Within revPBE, Cl4Cs2Hg [Pnma] is found to have a cell parameter a of 10.289 Å, a unit-cell parameter b of 8.200 Å and a c of 14.722 Å. When Cl4Cs2Hg (Pnma) is measured, a = 9.773, b = 7.528, c = 13.373 Å (diffraction, on the paper's own axes).

Within optB86b-vdW, γ-InSe is found to have a volume per atom of 30 Å3/atom.

Within DFT (r2SCAN), wurtzite GaN (remark: the highest of several in any direction) is found to have a νLO(Γ) of 741 1/cm. In experiments on GaN (P63mc), the zone-centre LO phonon is 741 cm⁻¹ (E1, Raman).

Within RPBE, zinc-blende InSb [F-43m] is found to have a bulk modulus of 32 GPa. In experiments on InSb (F-43m), the bulk modulus is 48.31 GPa.

Within BLYP, BrNaO3 [P2_13] is found to have a volume per atom of 16 Å3/atom. Experiment gives it a volume of 15.09 Å³/atom (diffraction).

CeNaP2Se6 [P2_1/c] was studied in r2SCAN+rVV10, where its spin magnetic moment of Ce equals 1.00 μ_B.

Within RPBE, Ba2ZnWO6 [Fm-3m] is found to have an ε(0) of 60. In experiments on Ba2ZnWO6 (Fm-3m), the static permittivity is 29.1 (ceramic, at 6.8 GHz, sintered at 1330 C).

Bi4Ce3Pd3 [I-43d] was studied in DFT-PBE, where its volume per atom equals 26 Å3/atom.

Within vdW-DF2, spinel Cr2Se4Zn is found to have a theoretical band gap Eg of 0.3 eV. When it is measured, the optical gap is 1.28 eV (spinel, absorption edge).

Within DFT (LDA), PbSe2Ta [P-6m2] is found to have a volume per atom of 23 Å3/atom. Measurements on it find a volume of 23.96 Å³/atom (diffraction).

Within DFT (r2SCAN), Cu3Au-type Cu3Pt is found to have an E_coh of 4.49 eV/atom.

Within DFT (r2SCAN), α-B6O is found to have a bulk modulus of 237 GPa. Experiment gives it a bulk modulus of 228 GPa.

Within RPBE, Mn5Si3-type Si3Zr5 is found to have a cell parameter a of 8.044 Å and a c of 5.615 Å. Experiment gives it a = 7.886 Å (hexagonal).

Ca2Fe2O5 [Pnma] was studied in HSE06+D3 (remark: in its own antiferromagnetic order), where its total magnetic moment per atom equals 0.0 μ_B/atom.

Within DFT (LDA), AlO3Sm [Pnma] (remark: 4f levels left out) is found to have a theoretical band gap Eg of 4.6 eV.

GdN [Fm-3m] was studied in BLYP, where its volume per atom equals 16 Å3/atom. Experiment gives it a volume of 15.62 Å³/atom (diffraction).